Calculated properties

omeiite (OsAs2) (Pnnm); GGA-PBE; volume 17 Å³/atom; vs measured: volume 16.82 Å³/atom (diffraction)